{"compound": "Cd2Sn2STe2Se", "space_group": "Pm", "system": "on the lattice of Sn2Ge2STe2Se", "method": "rVV10", "lowest optical phonon at the zone centre (negative if imaginary) [cm⁻¹]": 23.42}
{"compound": "CdLi2Cl2Br2", "space_group": "Cmmm", "system": "on the lattice of Li2MgCl2Br2", "method": "hybrid DFT (HSE06)", "theoretical smallest direct gap [eV]": 4.510}
{"compound": "Nb2Au", "space_group": "P-1", "method": "HISS", "volume [Å³/atom]": 17.7}
{"compound": "AlScMnS2Se2", "space_group": "P1", "method": "PET-OMat-S (machine-learned potential)", "volume [Å³/atom]": 26.0}
{"compound": "SrV2O6 (strontium metavanadate)", "space_group": "C2/m", "method": "DFT (r2SCAN)", "volume [Å³/atom]": 13.1, "experiment": "SrV2O6 (Pnma): volume = 12.49 Å³/atom (diffraction)"}
{"compound": "Sr9P5N", "space_group": "Cm", "method": "PET-OMat-S (machine-learned potential)", "formation energy [eV/atom]": -0.94}
{"compound": "HfCo4Pt", "space_group": "F-43m", "method": "DFT (LDA)", "magnetic moment [μB/atom]": 0.93}
{"compound": "Ca2O2Cl3", "space_group": "C2/m", "system": "-1% uniaxial strain along [100]", "method": "DFT (r2SCAN)", "remark": "doubtful: two programs disagree under PBEsol", "lattice constant c [Å]": 6.148, "shortest distance from O to its first shell of neighbours [Å]": 1.343, "longest distance from O to its first shell of neighbours [Å]": 1.343}
{"compound": "CsCl-type VFe", "method": "DFT (PBEsol)", "magnetic moment [μB/atom]": 0.39, "experiment": "net moment = 0.41 μB/atom (roughly)"}
{"compound": "AuBa4NaC2O10", "space_group": "I-42m", "system": "at 12 GPa", "method": "DFT (PBEsol)", "lowest optical phonon at the zone centre (negative if imaginary) [cm⁻¹]": 33.20, "mean electronic relative permittivity": 3.919, "long-wavelength refractive index (mean over directions)": 1.980, "birefringence (extraordinary less ordinary index)": -0.018}
{"compound": "V5Ni", "space_group": "P2/m", "system": "+1.5% biaxial strain in the (001) plane", "method": "DFT (r2SCAN)", "remark": "without LO-TO splitting", "highest zone-center phonon [cm-1]": 300}
{"compound": "ZnCu2SiO4", "space_group": "I-4", "method": "HSEsol", "volume [Å³/atom]": 10.9}
{"compound": "YAlPAs", "space_group": "P3m1", "method": "DFT (LDA)", "formation energy [eV/atom]": -0.64}
{"compound": "MgAgAl4", "space_group": "C2/m", "system": "+1.6% biaxial strain in the (001) plane", "method": "hybrid DFT (HSE06)", "volume [Å³/atom]": 17.8}
{"compound": "Pt2ZnNb", "space_group": "P4/mmm", "method": "hybrid DFT (HSE06)", "lowest optical phonon at the zone centre (negative if imaginary) [cm⁻¹]": 30.08}
{"compound": "ZnCd2MgTe4", "space_group": "R3m", "method": "hybrid DFT (HSE06)", "theoretical smallest direct gap [eV]": 1.840}